First-principles data

formula	space group	case	measured	theory	remark	result
anti-NiAs-type NbN	-	(10-10) facet, film thickness 7.7 Å	NbN (phase not stated): work function = 3.92 eV	PBEsol	-	vacuum work function 3.66 eV
PtNi5	C2/m, no. 12	(100) facet, film thickness 18.4 Å	-	PBEsol	-	computed Eg 0.00 eV
PtPdGe2	Pmn2_1, no. 31	-	-	r2SCAN	-	density of states within about 0.4 eV of the Fermi energy 0.276 states/eV per atom
Au4Ag	R-3m, no. 166	-	-	PET-OMat-S (machine-learned potential)	without LO-TO splitting	highest optical phonon frequency at Γ 147 cm^-1
PdPtTeSeS2	-	freestanding sheet	-	RPBE	doubtful: it includes the strain energy of another functional's geometry	enthalpy of mixing from the two-dimensional end members PdPtSe2S2 and PdPtTe2S2 of the same structure type -1.510 meV atom⁻¹
InGaTe2	R-3m, no. 166	(11-20) facet, film thickness 8.4 Å	-	PBEsol	-	avg. NN distance rNN 2.795 Å; geometric slab thickness excluding atomic radii 6.910 Å; shortest interatomic contact 2.677 Å
GeCrTe3	-	Al substitutional on Cr in a sheet, 1-in-6 replacement	-	rSCAN	-	ionization energy 5.22 eV
SnGe3SSe3	Pm, no. 6	neutral Sn-on-Se antisite defect (next to 3 Ge), relative to the pure elements, supercell of 32 atoms	-	r2SCAN+rVV10	doubtful: it includes the strain energy of another functional's geometry	defect formation enthalpy ΔHf 2.12 eV
BiSb3STe5	R3m, no. 160	-	-	PBE+D3(BJ)	-	cell parameter a 4.236 Å; cell parameter along the c axis 58.54 Å
Ga3P2As	P3m1, no. 156	-	-	HSE06@PBE	-	computed Eg 2.02 eV
stishovite (SiO2)	-	(110) facet, film thickness 9.0 Å	bulk SiO2 (P42/mnm): optical gap = 8.75 eV (single crystal, 290 K, optical absorption threshold)	HSE06@PBE	-	computed Eg^dir 5.490 eV
Mg3Zn2O5	I4/mmm, no. 139	neutral Zn-on-Mg antisite defect (site 2 of 2), relative to the pure elements, supercell of 50 atoms	-	rVV10	doubtful: it includes the strain energy of another functional's geometry	defect formation enthalpy ΔHf 3.04 eV
matlockite-type BaFCl	P4/nmm, no. 129	(100) facet, film thickness 6.6 Å	-	PBE	-	CBM depth below vacuum 1.27 eV
Si5C4Ge	Imm2, no. 44	-	-	r2SCAN	-	density of states within about 0.4 eV of the Fermi energy 0.076 states/eV per atom
TaZrS4	P2/m, no. 10	freestanding sheet, 2-layer	-	PBEsol	-	density of states within about 0.2 eV of the Fermi energy 0.366 states/eV per atom
Ti2C	I4_1/amd, no. 141	-	-	MACE-MPA-0 (machine-learned potential)	-	cell volume per atom 13.3 Å³ per atom
PdAu	-	(110) film, about 10 Å thick ({100} on the underlying cubic axes), with Cu for the outermost Au	-	r2SCAN+SOC	-	computed Eg 0.00 eV
BiSb3Se2Te4	Cm, no. 8	neutral Sb-on-Se antisite defect (6-fold site), 30-site supercell	-	r2SCANh	-	computed largest spacing between adjacent energy levels near the Fermi level 0.217 eV; computed occupied-unoccupied gap 0.000 eV
Au	Fm-3m	(111) surface, 7.1 Å film	-	PBE	-	density of states within about 0.2 eV of the Fermi energy 0.322 states/eV per atom
RhAl5	Amm2, no. 38	neutral Rh-on-Al antisite defect (site 3 of 5), 36-site supercell	-	PBE	-	density of states within about 0.4 eV of the Fermi energy 0.358 states/eV per atom
MnFeNi	I4mm, no. 107	(110) facet, film thickness 6.9 Å	-	PBEsol	-	magnetic moment per atom 1.41 μ_B/atom
Al2Ga2Te2SeS	-	sheet	-	r2SCAN	doubtful	ionization energy 5.84 eV
Li2MgMn3O8	R-3m, no. 166	neutral F interstitial defect, 28-site supercell	-	PBE	-	maximum host-atom displacement 0.185 Å
Ga2AsSb	P3m1, no. 156	(11-20) facet, film thickness 6.3 Å	-	HSE06+D4	-	CBM depth below vacuum 4.34 eV
CrFeS2	P-3m1, no. 164	-	-	RPBE	doubtful: the average over energy may be far from the value at the Fermi level itself, and can even change the other way	spin polarization P close to the Fermi level -75.07 %
AlN	Fm-3m	Ge substituting for Al, 1 in 16	undoped AlN (wurtzite, P63mc): band gap = 6.23 eV	optB86b-vdW	doubtful: the moment doesn't fit the electron count, so bands are partly filled on this k-mesh	computed largest spacing between adjacent energy levels near the Fermi level 1.825 eV; computed occupied-unoccupied gap 0.000 eV
CsAgCl2	Cmcm, no. 63	(001) facet, film thickness 5.8 Å	-	PBE+D4	-	CBM depth below vacuum 2.61 eV
GaAlAs2	Pmn2_1, no. 31	-	-	PBEsol+D3(BJ)	-	cell volume per atom 22.2 Å³ per atom
NiZnAl4	I422, no. 97	Ag substitutional on Zn, 1-in-4 replacement	-	PET-MAD-S 1.6 (machine-learned potential)	-	energy of substitution 0.59 eV
Fe4CoPt2Ni	Cm	-	-	PET-OMat-S (machine-learned potential)	-	Hill shear modulus 62.63 GPa; E_Hill 166.0 GPa; Hill-averaged Poisson ratio 0.325
In2SnSiO7	Cm, no. 8	-	-	PBEsol	doubtful	direction-averaged hole mass mh (harmonic mean) 2.198 m_0
BiVP2Br2	Pm, no. 6	-	-	LDA	-	density of states within about 0.4 eV of the Fermi energy 0.416 states/eV per atom; largest on-site spin moment 0.000 Bohr magnetons